DFT results

When BaSe2Ta (space group #187) is calculated with PBE, the calculated band gap is 0.0 eV.

We ran rev-vdW-DF2 on FeNbTe4 (space group #6) and found that its calculated band gap is 0.0 eV.

When a sheet of Hf2TiS6 is calculated with HSE06, the calculated band gap is 1.4 eV.

We ran r²SCAN on O6RuSr2Ti (space group #123) (at a pressure of 1.5 GPa) and found that its calculated band gap is 0.0 eV.

When HfSSe (space group #156) is calculated with PBE0, the calculated band gap is 2.1 eV.

We ran PBE on delafossite AgLuO2 and found that its calculated band gap is 2.0 eV.

When a 2D sheet of GeSb2Te4 (lattice parameters set to SnSb2Te4 values) is calculated with HSE03, the calculated band gap is 0.9 eV.

We ran PBE+D3(BJ) on cubic perovskite CsF3Mg (-1.5% [111] uniaxial strain) and found that its calculated band gap is 6.9 eV.

We ran PW91 on In3GaP3Sb (space group Pm) and found that its calculated band gap is 0.0 eV.

We ran PBE+U on CdMg2O6Zn3 (space group #156) (+2.4% isotropic strain within the (11-20) plane) and found that its calculated band gap is 1.6 eV.

We ran PBEsol on KCuAs (space group P63/mmc) and found that its calculated band gap is 0.0 eV.

We ran LDA on layered Li2MnO3 (space group C2/m) (+1.5% biaxial strain in the (001) plane) and found that its calculated band gap is 1.5 eV. Measurements on unstrained Li2MnO3 (C2/m) find a band gap of 2.17 eV (powder, diffuse reflectance).